Simulation summary

Within PBEsol, β-Y2Si2O7 (biaxially strained by -1% in the (001) plane) is found to have a mean atomic volume of 12.8 A^3/atom. As measured, unstrained Y2Si2O7 (C2/m) has a volume of 12.92 Å³/atom (280 K, diffraction).
NaMgSb in F-43m was studied in PBEsol on HSE06 bands+SOC, where its directionally averaged electron mobility at 300 K equals 872.5 cm2/V·s and its p-type carrier mobility at 300 K (orientational average) equals 56.87 cm2/V·s.